## BeUO4 (Cmcm)
r2SCAN results
formation energy: -3.07 eV/atom

## MgRh3Al2 (P-3m1)
PBEsol results
phonon contribution to the resistivity at T = 300 K along the best-conducting axis: 2.75 μΩ cm
ratio of the largest to the smallest principal resistivity: 1.39
electrical resistivity of a square nanowire 8 nm wide at 300 K: 18.7 μΩ cm

## NaI2O4F3 (C2/m)
r2SCAN results
V/N: 15.0 Å³/atom

## Au3NbTe4 (P63/mmc)
r2SCAN results
formation energy: -0.06 eV/atom

## Ca2BiVO6 (Cmcm)
r2SCAN results
V/N: 16.5 Å³/atom

## AgIn5Te8 (P-42m), temperature: 300
Boltzmann equation in PET-OMat, on a structure that the potential relaxed and DFT didn't results
mean lattice thermal conductivity κL at 300 K (BTE, machine learning potential): 1.34 W/m·K
largest eigenvalue of the κl tensor at 300 K (MLIP + BTE): 1.59 W/m·K
phonon thermal conductivity κph in the direction where it is lowest, from the Boltzmann equation with an ML potential at 300 K: 0.84 W/m·K
ratio of κL along the most conductive direction to that along the least conductive at 300 K (Boltzmann transport, ML interatomic potential): 1.90
isotopically pure mean κL at 300 K (MLIP, BTE): 1.35 W/m·K
MLIP-BTE average phonon linewidth normalized by frequency at 300 K: 2.0 %
measured: thermal conductivity 1.08 W/(m K) (polycrystal, 295 K, laser flash)

## BeZn2AsP (R3m)
r2SCAN results
magnetic moment per atom: 0.00 μB/atom

## K2Li2(SeO3)(SeO4) (P1)
r2SCAN results
formation energy: -1.57 eV/atom